DFT results

compound  symmetry  functional  computed VBM–CBM gap [eV]  measured
trigonal Bi2Se3  #164  N12-SX  1.18  Bi2Se3 (layered, ambient-pressure phase, R-3m): band gap = 0.16 eV (optical)